{"compound": "C8H12S4", "space_group": "P-1", "system": "under 0.5 GPa pressure", "method": "r²SCAN+D3(BJ)", "cell volume per atom [Å³/atom]": 11}
{"compound": "SrNiGe3", "space_group": "I4mm", "method": "r²SCAN-L", "density of states within about 0.2 eV of the Fermi energy [states/eV per atom]": 0.362}
{"compound": "Co2Cu2Ni3", "space_group": "Cm", "method": "SevenNet-l3i5 (machine-learned potential)", "remark": "without LO-TO splitting", "maximum zone-center phonon frequency (no LO-TO splitting) [cm⁻¹]": 282}
{"compound": "CsGeBr3", "space_group": "P4/mmm", "method": "revM11", "50th-percentile optical transition energy [eV]": 9.716}
{"compound": "Pb2AlNbO6", "space_group": "Fm-3m", "method": "r2SCAN", "C44 [GPa]": 115.7, "ν_VRH": 0.277, "isotropic aggregate V_P [km s⁻¹]": 6.094, "transverse acoustic velocity v_T in polycrystalline form [km s⁻¹]": 3.383, "θ_D from the mean sound velocity [K]": 489.0}
{"compound": "FeIrPt6", "space_group": "I4/mmm", "system": "under biaxial strain of -1% in the (001) plane", "method": "PBEsol", "magnetization M [μ_B/atom]": 0.5}
{"compound": "Ag2HgSiS3Te", "space_group": "Cm", "system": "under biaxial strain of -2% in the (010) plane", "method": "HSE06", "calculated band-gap energy [eV]": 1.2}
{"compound": "NiCo3Al4", "space_group": "P4/mmm", "method": "optB88-vdW", "cell volume per atom [Å³/atom]": 12}
{"compound": "La2Fe2CoPtB4", "space_group": "C222", "system": "-0.75% uniaxial strain along [001]", "method": "r2SCAN", "density of states within about 0.2 eV of the Fermi energy [states/eV per atom]": 0.465, "energy difference ΔE with respect to the unstrained lattice [meV/atom]": 0.763, "uniaxial stress (+ tensile, − compressive) [GPa]": -2.255}
{"compound": "MgCu2SiSSe3", "space_group": "Cm", "system": "under biaxial strain of +1.6% in the (001) plane", "method": "DD-r²SCANH", "calculated band-gap energy [eV]": 2.4}
{"compound": "Fe5Al3", "space_group": "Cmmm", "method": "r2SCAN", "remark": "doubtful: it relaxed to a cell whose proportions differ from the given one's by over 8%; without LO-TO splitting", "maximum zone-center phonon frequency (no LO-TO splitting) [cm⁻¹]": 403}
{"compound": "MgSiN2", "space_group": "Cm", "system": "fixed MgGeN2 cell", "method": "SevenNet-l3i5+D3(BJ) (machine-learned potential)", "shear modulus (VRH average) [GPa]": 89.29, "modulus of elasticity (Hill average) [GPa]": 212.5, "ν_VRH": 0.190, "isotropic aggregate V_P [km s⁻¹]": 9.098, "transverse acoustic velocity v_T in polycrystalline form [km s⁻¹]": 5.627, "θ_D from the mean sound velocity [K]": 810.7, "expt.": "unstrained MgSiN2 (Pna21): shear modulus 113 GPa (powder), Young's modulus 281 GPa (ceramic), Poisson's ratio 0.246 (powder), longitudinal speed of sound 10.33 km/s (polycrystal), transverse speed of sound 5.99 km/s (polycrystal), Debye temperature 900 K (polycrystal, from elastic constants)"}
{"compound": "MgCo6GaC2", "space_group": "Fm-3m", "system": "AFM stacking of FM (111) layers", "method": "r2SCAN", "density of states within about 0.2 eV of the Fermi energy [states/eV per atom]": 0.427, "spin polarization P close to the Fermi level [%]": -0.26, "maximum local spin moment [μB]": 0.879, "energy relative to the ferromagnetically initialized state [meV per Co atom]": 24.11}
{"compound": "UCo2Si2", "space_group": "Fmmm", "system": "under biaxial strain of +3% in the (001) plane", "method": "MACE-MPA-0 (machine-learned potential)", "energy difference ΔE with respect to the unstrained lattice [meV/atom]": 16.36, "mean in-plane stress σ_∥ (positive = tensile) [GPa]": 5.840}
{"compound": "Ge3Si2C", "space_group": "Cm", "system": "-2% biaxial strain in the (001) plane", "method": "PBEsol", "cell volume per atom [Å³/atom]": 17}
{"compound": "Ru2Pt3Ag3", "space_group": "Pmm2", "method": "HSE12", "density of states within about 0.2 eV of the Fermi energy [states/eV per atom]": 0.268, "spin polarization P close to the Fermi level [%]": -23.57, "maximum local spin moment [μB]": 2.523}